Relaxed structures from a DFT study of Sn on Mo's site in MoTe2 (P63/mmc)

They can include metastable forms and reference structures, such as a clean host or a free molecule. Learned potentials proposed many of the starting structures, and made any amorphous part.

A periodic cell (Mo17SnTe36, charge +1, atomic moments summing to 0.7 μB), relaxed in r2SCAN+rVV10:
54
Lattice="10.6266 0 0 5.3133 9.2029 0 0 0 14.1809" pbc="T T T"
Te 5.346 0.993 1.593
Te 12.407 7.251 1.613
Te 1.956 0.965 1.708
Te 7.055 4.084 1.734
Te 8.877 7.229 1.673
Te 8.705 1.022 1.754
Te 3.462 4.048 1.777
Te 10.595 4.266 1.752
Te 5.31 7.149 1.787
Mo 3.774 1.922 3.533
Mo 6.859 1.998 3.541
Mo 5.285 5.048 3.534
Mo 8.76 5.256 3.488
Mo 12.404 5.341 3.499
Mo 10.681 8.215 3.533
Mo 7.159 8.11 3.56
Mo 14.07 8.093 3.56
Sn 10.682 1.581 3.671
Te 10.598 4.175 5.17
Te 3.444 4.05 5.268
Te 7.078 4.096 5.311
Te 5.311 7.126 5.318
Te 8.609 0.95 5.445
Te 8.914 7.153 5.383
Te 12.377 7.186 5.446
Te 2.042 0.891 5.479
Te 5.336 0.986 5.486
Te 10.63 2.045 8.841
Te 5.311 5.105 8.844
Te 8.857 5.106 8.849
Te 12.395 5.108 8.847
Te 3.546 2.047 8.858
Te 7.086 2.047 8.856
Te 7.082 8.168 8.85
Te 10.627 8.178 8.861
Te 14.176 8.175 8.851
Mo 1.774 1.019 10.638
Mo 5.32 1.028 10.646
Mo 8.868 1.026 10.639
Mo 3.545 4.096 10.646
Mo 7.086 4.095 10.645
Mo 10.629 4.092 10.644
Mo 5.319 7.149 10.642
Mo 8.857 7.154 10.644
Mo 12.408 7.154 10.642
Te 3.538 2.042 12.431
Te 7.093 2.043 12.431
Te 10.631 2.042 12.436
Te 5.312 5.108 12.443
Te 8.857 5.108 12.439
Te 12.394 5.109 12.438
Te 7.081 8.175 12.433
Te 10.63 8.175 12.422
Te 14.179 8.178 12.43

A periodic cell (Mo17SnTe36, charge +2), relaxed in HSE06 with forces of up to 0.13 eV/Å left:
54
Lattice="10.6266 0 0 5.3133 9.2029 0 0 0 14.1809" pbc="T T T"
Te 8.9 7.199 1.621
Te 12.37 7.195 1.647
Te 1.963 0.855 1.745
Te 5.344 0.991 1.661
Te 8.714 0.927 1.758
Te 3.502 4.062 1.813
Te 7.092 4.078 1.789
Te 10.578 4.351 1.755
Te 5.314 7.161 1.773
Mo 3.737 1.961 3.545
Sn 10.719 2.108 3.523
Mo 5.321 5.12 3.546
Mo 8.739 5.346 3.54
Mo 12.439 5.346 3.548
Mo 7.217 7.967 3.547
Mo 14.052 8.043 3.527
Mo 10.638 8.188 3.545
Mo 6.914 2.001 3.563
Te 1.945 0.853 5.326
Te 8.719 0.945 5.319
Te 3.498 4.07 5.279
Te 7.095 4.087 5.31
Te 10.588 4.343 5.327
Te 5.307 7.166 5.307
Te 5.323 0.985 5.435
Te 12.386 7.212 5.438
Te 8.907 7.183 5.468
Te 3.539 2.045 8.862
Te 7.083 2.044 8.86
Te 10.625 2.045 8.86
Te 5.306 5.11 8.858
Te 8.85 5.11 8.864
Te 12.397 5.11 8.862
Te 7.077 8.177 8.866
Te 10.627 8.182 8.871
Te 14.17 8.18 8.864
Mo 1.772 1.027 10.632
Mo 5.317 1.034 10.63
Mo 8.861 1.027 10.632
Mo 3.545 4.093 10.631
Mo 7.081 4.094 10.629
Mo 10.629 4.093 10.632
Mo 5.313 7.154 10.633
Mo 8.854 7.159 10.631
Mo 12.407 7.158 10.632
Te 3.541 2.046 12.401
Te 7.084 2.046 12.399
Te 10.625 2.044 12.405
Te 5.308 5.107 12.404
Te 8.848 5.109 12.397
Te 12.398 5.111 12.4
Te 7.079 8.175 12.398
Te 10.628 8.18 12.39
Te 14.168 8.178 12.402

A periodic cell (Mo17SnTe36, charge +1, net moment 1 μB), relaxed in HSE06:
54
Lattice="10.6266 0 0 5.3133 9.2029 0 0 0 14.1809" pbc="T T T"
Te 12.379 7.203 1.643
Te 1.933 0.891 1.746
Te 5.335 0.991 1.651
Te 10.602 4.316 1.749
Te 8.899 7.193 1.681
Te 8.708 0.932 1.764
Te 3.48 4.055 1.811
Te 7.077 4.088 1.794
Te 5.304 7.15 1.784
Mo 3.73 1.949 3.542
Mo 6.905 1.999 3.543
Sn 10.669 2.09 3.548
Mo 5.28 5.102 3.542
Mo 8.793 5.282 3.542
Mo 12.423 5.342 3.542
Mo 7.178 8.044 3.542
Mo 14.044 8.038 3.541
Mo 10.671 8.207 3.542
Te 1.934 0.888 5.339
Te 8.704 0.931 5.323
Te 3.48 4.055 5.272
Te 7.077 4.088 5.289
Te 10.603 4.319 5.339
Te 5.304 7.15 5.299
Te 5.335 0.989 5.433
Te 8.9 7.192 5.403
Te 12.38 7.203 5.44
Te 3.541 2.045 8.863
Te 7.084 2.046 8.862
Te 10.626 2.045 8.862
Te 5.309 5.11 8.861
Te 8.851 5.112 8.862
Te 12.398 5.112 8.862
Te 7.08 8.177 8.864
Te 10.627 8.183 8.871
Te 14.171 8.181 8.863
Mo 1.775 1.025 10.633
Mo 5.318 1.033 10.634
Mo 8.86 1.027 10.633
Mo 3.544 4.092 10.633
Mo 7.085 4.094 10.632
Mo 10.629 4.096 10.632
Mo 5.316 7.157 10.634
Mo 8.855 7.159 10.633
Mo 12.407 7.16 10.632
Te 3.54 2.045 12.404
Te 7.086 2.046 12.404
Te 10.626 2.045 12.403
Te 5.309 5.109 12.405
Te 8.851 5.111 12.402
Te 12.397 5.112 12.402
Te 7.081 8.177 12.403
Te 10.628 8.18 12.395
Te 14.17 8.18 12.403

A periodic cell (Mo17SnTe36, net moment 2 μB), relaxed in HSE06:
54
Lattice="10.6266 0 0 5.3133 9.2029 0 0 0 14.1809" pbc="T T T"
Te 1.935 0.896 1.747
Te 5.333 0.991 1.662
Te 10.598 4.31 1.738
Te 8.895 7.19 1.678
Te 12.381 7.199 1.672
Te 8.719 0.94 1.768
Te 3.503 4.066 1.833
Te 7.093 4.082 1.792
Te 5.31 7.155 1.781
Mo 3.718 1.941 3.543
Mo 6.924 2.002 3.542
Sn 10.692 2.109 3.542
Mo 5.325 5.118 3.542
Mo 8.801 5.29 3.543
Mo 12.393 5.321 3.542
Mo 7.187 8.045 3.542
Mo 14.079 8.059 3.543
Mo 10.648 8.206 3.542
Te 1.935 0.895 5.337
Te 8.719 0.94 5.316
Te 3.503 4.066 5.252
Te 7.094 4.08 5.292
Te 10.599 4.309 5.348
Te 5.311 7.155 5.304
Te 5.334 0.99 5.423
Te 8.895 7.19 5.407
Te 12.381 7.198 5.413
Te 3.541 2.044 8.86
Te 7.084 2.044 8.86
Te 10.625 2.044 8.861
Te 5.309 5.109 8.859
Te 8.851 5.111 8.86
Te 12.397 5.111 8.859
Te 7.08 8.178 8.862
Te 10.625 8.181 8.867
Te 14.169 8.181 8.859
Mo 1.776 1.024 10.632
Mo 5.317 1.031 10.633
Mo 8.858 1.025 10.632
Mo 3.543 4.091 10.632
Mo 7.085 4.093 10.631
Mo 10.629 4.096 10.632
Mo 5.315 7.158 10.632
Mo 8.854 7.159 10.632
Mo 12.406 7.159 10.631
Te 3.539 2.044 12.405
Te 7.086 2.044 12.404
Te 10.625 2.045 12.402
Te 5.309 5.109 12.404
Te 8.851 5.11 12.402
Te 12.397 5.111 12.403
Te 7.08 8.178 12.403
Te 10.627 8.178 12.396
Te 14.169 8.18 12.403

A periodic cell (Mo17SnTe36, charge -1, net moment 1 μB), relaxed in HSE06 with forces of up to 0.14 eV/Å left:
54
Lattice="10.6266 0 0 5.3133 9.2029 0 0 0 14.1809" pbc="T T T"
Te 5.332 0.988 1.646
Te 1.925 0.896 1.742
Te 10.592 4.304 1.736
Te 8.899 7.196 1.679
Te 12.375 7.205 1.658
Te 8.737 0.953 1.78
Te 3.472 4.05 1.846
Te 7.087 4.087 1.807
Te 5.311 7.146 1.8
Mo 3.714 1.905 3.544
Mo 6.897 1.976 3.541
Sn 10.695 2.108 3.543
Mo 5.297 5.099 3.543
Mo 8.818 5.292 3.543
Mo 12.357 5.332 3.542
Mo 7.199 8.061 3.543
Mo 14.038 8.056 3.545
Mo 10.66 8.219 3.543
Te 3.472 4.051 5.239
Te 1.927 0.895 5.344
Te 8.737 0.953 5.305
Te 7.088 4.086 5.276
Te 10.592 4.303 5.35
Te 5.311 7.146 5.287
Te 5.334 0.988 5.439
Te 8.9 7.196 5.406
Te 12.374 7.204 5.428
Te 3.541 2.043 8.859
Te 7.087 2.045 8.86
Te 10.627 2.046 8.861
Te 5.308 5.108 8.857
Te 8.851 5.111 8.859
Te 12.396 5.112 8.858
Te 7.079 8.177 8.859
Te 10.624 8.181 8.868
Te 14.172 8.183 8.857
Mo 1.777 1.022 10.632
Mo 5.318 1.032 10.634
Mo 8.859 1.026 10.632
Mo 3.542 4.091 10.632
Mo 7.084 4.093 10.632
Mo 10.628 4.1 10.633
Mo 5.315 7.157 10.633
Mo 8.852 7.158 10.632
Mo 12.407 7.16 10.631
Te 3.539 2.043 12.407
Te 7.089 2.045 12.408
Te 10.627 2.046 12.403
Te 5.308 5.108 12.408
Te 8.849 5.111 12.405
Te 12.397 5.113 12.406
Te 7.079 8.178 12.406
Te 10.626 8.178 12.397
Te 14.171 8.182 12.406

A periodic cell (Mo17SnTe36, charge -2), relaxed in HSE06:
54
Lattice="10.6266 0 0 5.3133 9.2029 0 0 0 14.1809" pbc="T T T"
Te 1.931 0.891 1.725
Te 5.338 1.012 1.691
Te 10.595 4.306 1.72
Te 8.902 7.191 1.743
Te 12.4 7.192 1.704
Te 8.767 0.967 1.812
Te 3.509 4.071 1.824
Te 7.094 4.104 1.794
Te 5.329 7.147 1.79
Mo 3.678 1.965 3.545
Mo 6.945 2.039 3.543
Sn 10.799 2.158 3.548
Mo 5.318 5.111 3.545
Mo 8.836 5.235 3.545
Mo 12.39 5.263 3.544
Mo 7.165 8.095 3.545
Mo 14.11 8.059 3.547
Mo 10.665 8.212 3.545
Te 8.766 0.964 5.28
Te 3.508 4.072 5.266
Te 7.095 4.104 5.292
Te 5.33 7.145 5.302
Te 8.902 7.191 5.346
Te 1.935 0.888 5.365
Te 5.339 1.011 5.397
Te 10.594 4.304 5.371
Te 12.399 7.19 5.386
Te 7.097 2.049 8.857
Te 3.552 2.05 8.858
Te 10.637 2.052 8.863
Te 5.321 5.116 8.858
Te 8.862 5.118 8.859
Te 12.407 5.117 8.858
Te 7.091 8.182 8.858
Te 10.636 8.188 8.867
Te 14.181 8.19 8.854
Mo 1.79 1.027 10.633
Mo 5.328 1.039 10.636
Mo 8.867 1.03 10.634
Mo 3.552 4.097 10.634
Mo 7.097 4.096 10.634
Mo 10.639 4.108 10.636
Mo 5.324 7.167 10.635
Mo 8.863 7.164 10.635
Mo 12.419 7.165 10.633
Te 3.55 2.05 12.412
Te 7.099 2.049 12.415
Te 10.637 2.051 12.405
Te 5.321 5.116 12.411
Te 8.86 5.118 12.411
Te 12.409 5.119 12.411
Te 7.092 8.184 12.411
Te 10.637 8.185 12.403
Te 14.18 8.19 12.412

A periodic cell (Mo17SnTe36, charge -2), relaxed in HSE06 with forces of up to 0.13 eV/Å left:
54
Lattice="10.6266 0 0 5.3133 9.2029 0 0 0 14.1809" pbc="T T T"
Te 1.92 0.891 1.735
Te 5.353 0.995 1.664
Te 10.594 4.297 1.735
Te 8.914 7.2 1.682
Te 12.394 7.215 1.668
Te 8.769 0.964 1.776
Te 3.488 4.06 1.843
Te 7.101 4.095 1.811
Te 5.325 7.157 1.806
Mo 3.723 1.913 3.544
Mo 6.942 1.988 3.543
Sn 10.746 2.126 3.544
Mo 5.311 5.109 3.545
Mo 8.841 5.303 3.545
Mo 12.374 5.338 3.545
Mo 7.227 8.068 3.545
Mo 14.062 8.078 3.547
Mo 10.662 8.207 3.545
Te 3.488 4.06 5.246
Te 8.769 0.964 5.314
Te 7.101 4.094 5.276
Te 5.326 7.156 5.286
Te 1.921 0.891 5.352
Te 5.355 0.996 5.424
Te 10.594 4.295 5.356
Te 8.915 7.2 5.407
Te 12.393 7.213 5.423
Te 3.552 2.052 8.858
Te 7.099 2.051 8.858
Te 10.638 2.053 8.864
Te 5.321 5.117 8.857
Te 8.864 5.118 8.86
Te 12.408 5.118 8.858
Te 7.091 8.184 8.86
Te 10.638 8.188 8.869
Te 14.182 8.19 8.856
Mo 1.79 1.028 10.634
Mo 5.329 1.04 10.636
Mo 8.867 1.03 10.635
Mo 3.553 4.097 10.635
Mo 7.097 4.097 10.634
Mo 10.64 4.107 10.636
Mo 5.325 7.166 10.635
Mo 8.864 7.165 10.635
Mo 12.419 7.165 10.634
Te 3.551 2.051 12.412
Te 7.1 2.051 12.414
Te 10.638 2.051 12.406
Te 5.321 5.116 12.412
Te 8.862 5.118 12.41
Te 12.41 5.118 12.411
Te 7.092 8.185 12.41
Te 10.639 8.186 12.401
Te 14.182 8.19 12.412

A periodic cell (Mo17SnTe36), relaxed in HSE06:
54
Lattice="10.6266 0 0 5.3133 9.2029 0 0 0 14.1809" pbc="T T T"
Te 5.365 0.997 1.626
Te 12.4 7.228 1.622
Te 10.611 4.328 1.749
Te 8.92 7.2 1.713
Te 1.948 0.891 1.751
Te 8.734 0.945 1.785
Te 3.433 4.027 1.841
Te 7.068 4.101 1.802
Te 5.312 7.132 1.796
Mo 3.772 1.896 3.543
Mo 6.9 2.008 3.541
Sn 10.672 2.094 3.543
Mo 5.256 5.081 3.542
Mo 8.798 5.252 3.543
Mo 12.393 5.398 3.541
Mo 14.05 8.028 3.544
Mo 7.163 8.057 3.541
Mo 10.707 8.231 3.542
Te 3.432 4.027 5.243
Te 1.949 0.89 5.332
Te 8.733 0.944 5.3
Te 7.068 4.101 5.281
Te 10.611 4.328 5.336
Te 5.312 7.131 5.289
Te 8.92 7.201 5.371
Te 5.368 0.996 5.458
Te 12.398 7.225 5.462
Te 3.541 2.042 8.86
Te 7.087 2.046 8.861
Te 10.627 2.046 8.861
Te 5.306 5.107 8.858
Te 8.849 5.111 8.859
Te 12.396 5.112 8.86
Te 7.08 8.175 8.861
Te 10.625 8.182 8.87
Te 14.173 8.183 8.859
Mo 1.777 1.022 10.632
Mo 5.319 1.033 10.634
Mo 8.861 1.027 10.632
Mo 3.541 4.09 10.632
Mo 7.084 4.094 10.632
Mo 10.627 4.099 10.632
Mo 5.315 7.156 10.632
Mo 8.853 7.158 10.632
Mo 12.408 7.16 10.63
Te 3.54 2.042 12.405
Te 7.089 2.046 12.405
Te 10.628 2.046 12.403
Te 5.306 5.108 12.405
Te 8.849 5.111 12.403
Te 12.396 5.113 12.403
Te 7.08 8.176 12.405
Te 10.627 8.178 12.393
Te 14.173 8.182 12.403

A periodic cell (Mo17SnTe36), relaxed in HSE06 with forces of up to 0.23 eV/Å left:
54
Lattice="10.6266 0 0 5.3133 9.2029 0 0 0 14.1809" pbc="T T T"
Te 1.939 0.898 1.736
Te 5.346 0.991 1.667
Te 10.589 4.294 1.725
Te 8.899 7.18 1.681
Te 12.384 7.204 1.671
Te 8.74 0.952 1.768
Te 3.49 4.057 1.838
Te 7.08 4.09 1.784
Te 5.308 7.161 1.785
Mo 3.716 1.924 3.542
Mo 6.935 2.009 3.54
Sn 10.692 2.108 3.543
Mo 5.326 5.12 3.542
Mo 8.788 5.27 3.542
Mo 12.361 5.337 3.542
Mo 7.202 8.054 3.541
Mo 14.074 8.074 3.544
Mo 10.656 8.203 3.542
Te 3.49 4.057 5.245
Te 1.94 0.897 5.347
Te 8.74 0.952 5.316
Te 7.081 4.088 5.299
Te 5.309 7.16 5.3
Te 5.348 0.99 5.415
Te 10.589 4.294 5.36
Te 8.9 7.18 5.402
Te 12.383 7.202 5.413
Te 3.542 2.044 8.86
Te 7.086 2.046 8.862
Te 10.627 2.045 8.861
Te 5.307 5.109 8.858
Te 8.85 5.111 8.86
Te 12.396 5.111 8.859
Te 7.08 8.177 8.862
Te 10.625 8.182 8.87
Te 14.17 8.181 8.86
Mo 1.777 1.022 10.632
Mo 5.317 1.032 10.633
Mo 8.859 1.025 10.632
Mo 3.542 4.091 10.632
Mo 7.083 4.094 10.632
Mo 10.627 4.097 10.632
Mo 5.314 7.157 10.632
Mo 8.853 7.157 10.632
Mo 12.406 7.158 10.631
Te 3.541 2.044 12.406
Te 7.088 2.046 12.404
Te 10.627 2.044 12.403
Te 5.307 5.109 12.406
Te 8.85 5.11 12.403
Te 12.396 5.111 12.404
Te 7.081 8.177 12.404
Te 10.626 8.178 12.394
Te 14.169 8.18 12.403

A periodic cell (Mo17SnTe36, charge -1, net moment 3 μB), relaxed in HSE06:
54
Lattice="10.6266 0 0 5.3133 9.2029 0 0 0 14.1809" pbc="T T T"
Te 8.916 7.196 1.621
Te 5.311 0.984 1.654
Te 12.363 7.178 1.652
Te 1.927 0.903 1.752
Te 8.71 0.939 1.768
Te 3.511 4.072 1.822
Te 7.123 4.078 1.833
Te 10.599 4.296 1.751
Te 5.32 7.195 1.839
Mo 6.889 1.937 3.541
Mo 3.709 1.955 3.543
Sn 10.684 2.093 3.543
Mo 5.306 5.102 3.542
Mo 12.403 5.303 3.542
Mo 8.843 5.365 3.543
Mo 7.3 8.048 3.542
Mo 13.972 8.066 3.544
Mo 10.633 8.187 3.542
Te 5.321 7.195 5.247
Te 1.928 0.903 5.332
Te 8.71 0.94 5.317
Te 3.511 4.073 5.263
Te 7.122 4.077 5.251
Te 10.599 4.295 5.335
Te 5.313 0.984 5.431
Te 12.362 7.176 5.434
Te 8.916 7.195 5.464
Te 3.541 2.045 8.858
Te 7.085 2.045 8.858
Te 10.626 2.045 8.86
Te 5.31 5.11 8.855
Te 8.851 5.11 8.859
Te 12.397 5.11 8.857
Te 7.079 8.178 8.859
Te 10.626 8.182 8.868
Te 14.17 8.181 8.857
Mo 1.777 1.024 10.631
Mo 5.316 1.033 10.632
Mo 8.857 1.025 10.631
Mo 3.544 4.092 10.631
Mo 7.084 4.093 10.631
Mo 10.629 4.097 10.632
Mo 5.315 7.158 10.632
Mo 8.853 7.158 10.631
Mo 12.407 7.158 10.631
Te 3.539 2.045 12.406
Te 7.085 2.045 12.406
Te 10.626 2.045 12.403
Te 5.31 5.11 12.408
Te 8.85 5.11 12.404
Te 12.398 5.111 12.405
Te 7.08 8.178 12.404
Te 10.627 8.179 12.395
Te 14.17 8.18 12.405

A periodic cell (Mo17SnTe36, charge +1, net moment 3 μB), relaxed in HSE06:
54
Lattice="10.6266 0 0 5.3133 9.2029 0 0 0 14.1809" pbc="T T T"
Te 5.325 0.985 1.645
Te 1.942 0.85 1.726
Te 10.563 4.341 1.712
Te 8.903 7.196 1.674
Te 12.371 7.198 1.657
Te 3.501 4.066 1.829
Te 7.085 4.087 1.786
Te 5.311 7.141 1.773
Te 8.742 0.953 1.867
Mo 3.706 1.94 3.542
Mo 6.897 2.018 3.542
Sn 10.901 2.231 3.543
Mo 5.32 5.113 3.542
Mo 8.791 5.296 3.543
Mo 12.387 5.31 3.542
Mo 7.183 8.032 3.542
Mo 14.081 8.025 3.543
Mo 10.658 8.213 3.542
Te 8.741 0.953 5.218
Te 3.501 4.065 5.256
Te 7.085 4.086 5.299
Te 5.311 7.141 5.312
Te 1.943 0.848 5.359
Te 5.325 0.983 5.44
Te 10.564 4.34 5.373
Te 8.903 7.196 5.411
Te 12.372 7.197 5.427
Te 3.537 2.042 8.863
Te 7.083 2.041 8.861
Te 10.621 2.042 8.859
Te 5.304 5.106 8.858
Te 8.845 5.108 8.864
Te 12.393 5.109 8.862
Te 7.074 8.173 8.865
Te 10.622 8.179 8.868
Te 14.166 8.181 8.861
Mo 1.768 1.024 10.631
Mo 5.315 1.027 10.632
Mo 8.858 1.025 10.632
Mo 3.541 4.09 10.632
Mo 7.079 4.09 10.632
Mo 10.625 4.09 10.632
Mo 5.309 7.154 10.632
Mo 8.852 7.158 10.631
Mo 12.401 7.159 10.631
Te 3.536 2.042 12.402
Te 7.084 2.041 12.403
Te 10.621 2.042 12.404
Te 5.304 5.106 12.405
Te 8.845 5.108 12.399
Te 12.393 5.109 12.4
Te 7.075 8.174 12.399
Te 10.623 8.176 12.395
Te 14.165 8.18 12.402

A periodic cell (Mo17SnTe36, charge +2), relaxed in DD-RSH-CAM with forces of up to 0.10 eV/Å left:
54
Lattice="10.6266 0 0 5.3133 9.2029 0 0 0 14.1809" pbc="T T T"
Te 8.9 7.2 1.617
Te 12.369 7.192 1.643
Te 1.968 0.852 1.73
Te 5.347 0.993 1.656
Te 10.575 4.358 1.739
Te 8.715 0.927 1.752
Te 3.5 4.061 1.809
Te 7.091 4.079 1.784
Te 5.316 7.159 1.767
Mo 3.733 1.959 3.545
Sn 10.728 2.114 3.522
Mo 5.319 5.119 3.546
Mo 8.74 5.344 3.539
Mo 12.435 5.342 3.548
Mo 7.215 7.969 3.547
Mo 14.054 8.044 3.523
Mo 10.639 8.189 3.545
Mo 6.916 2.003 3.567
Te 1.948 0.848 5.34
Te 8.72 0.946 5.325
Te 3.496 4.07 5.283
Te 7.094 4.09 5.316
Te 10.587 4.348 5.342
Te 5.307 7.164 5.312
Te 5.322 0.986 5.44
Te 12.388 7.213 5.442
Te 8.908 7.182 5.472
Te 3.538 2.045 8.857
Te 7.083 2.044 8.855
Te 10.624 2.045 8.855
Te 5.306 5.109 8.852
Te 8.849 5.109 8.859
Te 12.397 5.109 8.857
Te 7.076 8.177 8.862
Te 10.627 8.182 8.869
Te 14.171 8.18 8.859
Mo 1.771 1.027 10.632
Mo 5.318 1.035 10.629
Mo 8.861 1.027 10.632
Mo 3.546 4.094 10.631
Mo 7.08 4.094 10.629
Mo 10.628 4.092 10.632
Mo 5.313 7.153 10.633
Mo 8.853 7.158 10.631
Mo 12.409 7.158 10.632
Te 3.54 2.046 12.405
Te 7.084 2.046 12.404
Te 10.624 2.043 12.41
Te 5.308 5.106 12.41
Te 8.848 5.108 12.402
Te 12.397 5.109 12.405
Te 7.078 8.175 12.403
Te 10.627 8.18 12.393
Te 14.168 8.178 12.408

A periodic cell (Mo17SnTe36, charge +1, net moment 1 μB), relaxed in DD-RSH-CAM:
54
Lattice="10.6266 0 0 5.3133 9.2029 0 0 0 14.1809" pbc="T T T"
Te 5.336 0.991 1.645
Te 12.379 7.203 1.638
Te 1.936 0.889 1.73
Te 10.602 4.321 1.733
Te 8.899 7.193 1.675
Te 8.706 0.93 1.754
Te 3.479 4.054 1.808
Te 7.078 4.088 1.789
Te 5.304 7.151 1.779
Mo 3.728 1.947 3.542
Mo 6.906 1.998 3.543
Sn 10.673 2.093 3.548
Mo 5.281 5.102 3.542
Mo 8.795 5.281 3.542
Mo 12.421 5.341 3.542
Mo 7.177 8.048 3.541
Mo 14.044 8.039 3.541
Mo 10.671 8.207 3.542
Te 8.702 0.93 5.334
Te 3.479 4.055 5.276
Te 7.077 4.088 5.294
Te 5.304 7.151 5.304
Te 1.938 0.886 5.355
Te 5.335 0.99 5.439
Te 10.603 4.324 5.355
Te 8.9 7.192 5.408
Te 12.381 7.203 5.446
Te 3.541 2.044 8.859
Te 7.084 2.046 8.858
Te 10.626 2.045 8.857
Te 5.308 5.11 8.856
Te 8.851 5.112 8.858
Te 12.398 5.111 8.858
Te 7.08 8.177 8.861
Te 10.626 8.182 8.868
Te 14.171 8.181 8.859
Mo 1.775 1.025 10.633
Mo 5.318 1.033 10.634
Mo 8.86 1.027 10.633
Mo 3.545 4.093 10.633
Mo 7.084 4.094 10.632
Mo 10.629 4.096 10.632
Mo 5.315 7.157 10.634
Mo 8.855 7.159 10.633
Mo 12.408 7.16 10.632
Te 3.54 2.045 12.408
Te 7.086 2.046 12.408
Te 10.625 2.045 12.408
Te 5.309 5.108 12.41
Te 8.851 5.11 12.406
Te 12.397 5.112 12.406
Te 7.081 8.177 12.408
Te 10.628 8.179 12.398
Te 14.17 8.18 12.408

A periodic cell (Mo17SnTe36, net moment 2 μB), relaxed in DD-RSH-CAM:
54
Lattice="10.6266 0 0 5.3133 9.2029 0 0 0 14.1809" pbc="T T T"
Te 1.938 0.893 1.731
Te 5.334 0.991 1.653
Te 10.597 4.316 1.723
Te 8.893 7.19 1.671
Te 12.381 7.201 1.662
Te 8.719 0.939 1.756
Te 3.501 4.064 1.833
Te 7.093 4.08 1.786
Te 5.309 7.156 1.775
Mo 3.719 1.934 3.543
Mo 6.927 1.999 3.542
Sn 10.696 2.112 3.542
Mo 5.328 5.12 3.542
Mo 8.801 5.29 3.543
Mo 12.389 5.325 3.542
Mo 7.189 8.048 3.542
Mo 14.077 8.062 3.543
Mo 10.649 8.206 3.542
Te 8.719 0.939 5.328
Te 3.501 4.065 5.252
Te 7.093 4.079 5.298
Te 5.31 7.156 5.31
Te 1.939 0.892 5.353
Te 5.335 0.989 5.431
Te 10.598 4.314 5.363
Te 8.894 7.189 5.413
Te 12.381 7.2 5.422
Te 3.54 2.044 8.856
Te 7.084 2.044 8.856
Te 10.625 2.044 8.857
Te 5.309 5.109 8.854
Te 8.851 5.11 8.856
Te 12.397 5.11 8.854
Te 7.079 8.178 8.858
Te 10.625 8.181 8.864
Te 14.169 8.181 8.855
Mo 1.776 1.024 10.632
Mo 5.317 1.032 10.633
Mo 8.858 1.025 10.632
Mo 3.543 4.091 10.632
Mo 7.085 4.093 10.631
Mo 10.629 4.096 10.632
Mo 5.315 7.158 10.632
Mo 8.854 7.159 10.632
Mo 12.406 7.158 10.631
Te 3.539 2.044 12.409
Te 7.086 2.044 12.408
Te 10.625 2.044 12.407
Te 5.309 5.108 12.409
Te 8.85 5.11 12.406
Te 12.397 5.111 12.407
Te 7.08 8.178 12.407
Te 10.626 8.178 12.399
Te 14.169 8.18 12.407

A periodic cell (Mo17SnTe36, charge -1, net moment 1 μB), relaxed in DD-RSH-CAM with forces of up to 0.14 eV/Å left:
54
Lattice="10.6266 0 0 5.3133 9.2029 0 0 0 14.1809" pbc="T T T"
Te 5.332 0.988 1.64
Te 1.93 0.892 1.725
Te 10.59 4.31 1.72
Te 8.899 7.196 1.671
Te 12.375 7.206 1.651
Te 8.739 0.954 1.768
Te 3.471 4.049 1.845
Te 7.087 4.087 1.801
Te 5.311 7.148 1.795
Mo 3.712 1.902 3.544
Mo 6.899 1.973 3.541
Sn 10.702 2.111 3.543
Mo 5.299 5.101 3.543
Mo 8.819 5.293 3.543
Mo 12.353 5.332 3.542
Mo 7.201 8.062 3.543
Mo 14.036 8.059 3.545
Mo 10.658 8.218 3.543
Te 3.47 4.05 5.241
Te 8.739 0.954 5.317
Te 7.088 4.085 5.282
Te 5.311 7.147 5.293
Te 1.931 0.891 5.36
Te 5.335 0.988 5.445
Te 10.591 4.309 5.366
Te 8.899 7.195 5.415
Te 12.374 7.204 5.435
Te 3.54 2.043 8.855
Te 7.087 2.045 8.856
Te 10.627 2.046 8.857
Te 5.307 5.108 8.852
Te 8.85 5.111 8.855
Te 12.396 5.111 8.854
Te 7.078 8.177 8.855
Te 10.624 8.181 8.865
Te 14.172 8.184 8.853
Mo 1.777 1.022 10.632
Mo 5.318 1.032 10.634
Mo 8.859 1.026 10.632
Mo 3.542 4.091 10.632
Mo 7.084 4.093 10.632
Mo 10.628 4.1 10.633
Mo 5.314 7.157 10.633
Mo 8.852 7.158 10.632
Mo 12.407 7.16 10.631
Te 3.539 2.043 12.412
Te 7.089 2.045 12.412
Te 10.627 2.045 12.408
Te 5.307 5.108 12.413
Te 8.849 5.11 12.409
Te 12.397 5.112 12.41
Te 7.079 8.178 12.41
Te 10.626 8.177 12.4
Te 14.171 8.182 12.41

A periodic cell (Mo17SnTe36, charge -2), relaxed in DD-RSH-CAM:
54
Lattice="10.6266 0 0 5.3133 9.2029 0 0 0 14.1809" pbc="T T T"
Te 1.937 0.888 1.711
Te 5.339 1.01 1.682
Te 10.595 4.314 1.706
Te 8.901 7.191 1.737
Te 12.399 7.194 1.695
Te 8.764 0.965 1.804
Te 3.506 4.069 1.822
Te 7.095 4.104 1.79
Te 5.328 7.147 1.787
Mo 3.68 1.959 3.545
Mo 6.942 2.037 3.543
Sn 10.803 2.16 3.548
Mo 5.317 5.111 3.545
Mo 8.839 5.236 3.545
Mo 12.386 5.268 3.544
Mo 7.167 8.097 3.545
Mo 14.107 8.058 3.547
Mo 10.664 8.212 3.545
Te 8.763 0.963 5.288
Te 3.505 4.071 5.267
Te 7.095 4.103 5.295
Te 5.33 7.146 5.307
Te 1.942 0.885 5.379
Te 5.341 1.01 5.407
Te 10.595 4.311 5.385
Te 8.901 7.191 5.352
Te 12.398 7.192 5.396
Te 14.181 8.19 8.85
Te 7.098 2.048 8.853
Te 3.552 2.05 8.854
Te 10.636 2.052 8.859
Te 5.32 5.116 8.853
Te 8.862 5.118 8.855
Te 12.407 5.117 8.854
Te 7.09 8.181 8.854
Te 10.635 8.187 8.863
Mo 1.79 1.026 10.633
Mo 5.328 1.04 10.636
Mo 8.867 1.03 10.634
Mo 3.552 4.097 10.634
Mo 7.097 4.096 10.634
Mo 10.639 4.108 10.636
Mo 5.324 7.167 10.635
Mo 8.862 7.164 10.635
Mo 12.419 7.165 10.633
Te 3.549 2.05 12.416
Te 7.099 2.049 12.419
Te 10.637 2.05 12.409
Te 5.321 5.115 12.416
Te 8.859 5.117 12.415
Te 12.409 5.119 12.415
Te 7.091 8.184 12.415
Te 10.637 8.184 12.406
Te 14.179 8.19 12.417
